First-principles data

When a sheet of Sb4S3Se3 in P2/m (1 layer) is calculated with DFT (LDA), the electron affinity is 5.06 eV.

We ran PBEsol+D3(BJ) on the (110) face of cubic potassium antimonide in Fm-3m (17.4 Å film) and found that its electron affinity is 2.18 eV. Measurements on K3Sb (cubic, Fm-3m) find an electron affinity of 0.9 eV (p-type photocathode).

We ran DFT (r2SCAN) on a sheet of GeSb2SeTe3 in R3m (2 layers) (remark: doubtful) and found that its electron affinity is 5.12 eV.

When a 2D sheet of molybdenum(VI) oxide-II (1 layer) is calculated with WC, the electron affinity is 6.80 eV. In the lab, MoO3 (Pnma) shows an electron affinity of 6.4 eV.

When the (110) face of zincblende Sn0.5Ge0.5 (11.0 Å film, hydrogen-capped) is calculated with DFT (PBEsol), the electron affinity is 4.06 eV.

We ran DFT (PBE) on the (11-20) face of Föppl-structure lithium peroxide (4.7 Å film) and found that its electron affinity is 2.48 eV.

We ran hybrid DFT (HSE06) on the (11-20) face of AlGaInSb3 in P3m1 (4.4 Å film) and found that its electron affinity is 3.55 eV.

When a thin film exposing the (010) face of ordered In0.5Ga0.5N (about 12 Å thick (on the ordered crystal's own axes), with Y for the outermost In) is calculated with DFT (LDA), the electron affinity is 2.64 eV.

When a 2D sheet of chromium sulfide bromide (CrSBr) in Pmmn (2 layers) is calculated with DFT (LDA), the electron affinity is 5.64 eV.

We ran PBE+D3(BJ) on the (100) face of Ag2NaSbS4 in I-42m (9.1 Å film) and found that its electron affinity is 4.25 eV.

When the (010) surface of GeSi2N4 in P21/m (4.4 Å film) is calculated with PBE+D3, the electron affinity is 5.14 eV.

When a sheet of Al2TeSe in R3m (4 layers) is calculated with PBE+D3(BJ) (remark: doubtful), the electron affinity is 4.24 eV.

When a 2D sheet of ordered GaSe0.625S0.375 is calculated with DFT (PBE) (remark: doubtful), the electron affinity is 3.70 eV.

We ran AM05 on a 2D sheet of boron nitride (BN) in P-6m2 (2 layers) (remark: doubtful) and found that its electron affinity is 1.57 eV. When BN (cubic, F-43m) is measured, the electron affinity is -0.3 eV.

We ran DFT (PBE) on the (001) face of zinc metastannate (ZnSnO3) in C2/m (6.0 Å film) and found that its electron affinity is 5.74 eV.

When the (10-10) face of wurtzite cadmium sulphide (7.2 Å film) is calculated with DFT (PBE), the electron affinity is 4.22 eV. Measurements on CdS (P63mc) find an electron affinity of 4.8 eV (single crystal, photoemission).